compound & symmetry & measured & method & result \\
\hline
MnNa$_{2}$SbCl & P4/nmm & - & r2SCAN+rVV10 & density-of-states mass of the electrons 4.82 mₑ; electron mass in the lightest direction 1.73 mₑ; electrons' distance to the next band at their edge 0.00 eV; density-of-states mass of the holes 3.26 mₑ; hole mass in the lightest direction 0.32 mₑ; holes' distance to the next band at their edge 0.00 eV \\
CuBaSbSe$_{3}$ & P2$_{1}$/m & - & a calculation of effective masses (r2SCAN on HSE06's structure, without spin-orbit coupling) & hole mass in the lightest direction 0.44 mₑ; holes' distance to the next band at their edge 0.52 eV; electrons' least distance to the next band, among the states near their edge 0.57 eV; holes' least distance to the next band, among the states near their edge 0.20 eV; mean mass of the heavier carrier in r2SCAN 1.28 mₑ \\
Ti$_{2}$YO$_{5}$F & Cm & - & HSE06 & calculated least direct gap 5.12 eV \\
Mo$_{2}$O$_{6}$·H$_{2}$O & P-1 & - & r2SCAN+rVV10 & volume 10.9 Å³ per atom \\
CaH & P4/nmm & - & vdW-DF3-opt2 & density 1.68 g/cm³; energy above competing phases 29 meV/atom; states at Fermi level 0.51 per eV per atom \\
HfBa$_{3}$O$_{5}$ & Pmm2 & - & r2SCAN & density 6.89 g/cm³; energy above competing phases 12 meV/atom; cohesive energy 6.23 eV/atom \\
Cd(IO3)2 & P212121 & - & G0W0 with spin-orbit coupling & calculated band gap 5.29 eV \\
Sr5Au4Te3 & P-3m1 & - & r2SCAN+rVV10 & least plasma energy over polarisations 0.06 eV; share of sunlight that a flat surface absorbs 66 % \\
Cs2AgGaCl6 & Fm-3m & - & r2SCAN+rVV10 & formation energy -1.70 eV per atom \\
Mg3Hg2 & P4/mbm & - & r2SCAN & volume 21.6 Å³ per atom \\
NaKO & P4/nmm & - & r2SCAN+rVV10 & volume 15.9 Å³ per atom \\
TaCaO$_{2}$N & Cmc2$_{1}$ & TaCaO2N (alloy, Pnma): band gap 2.48 eV (diffuse reflectance) & DD-r2SCANH with spin-orbit coupling & calculated band gap 3.74 eV \\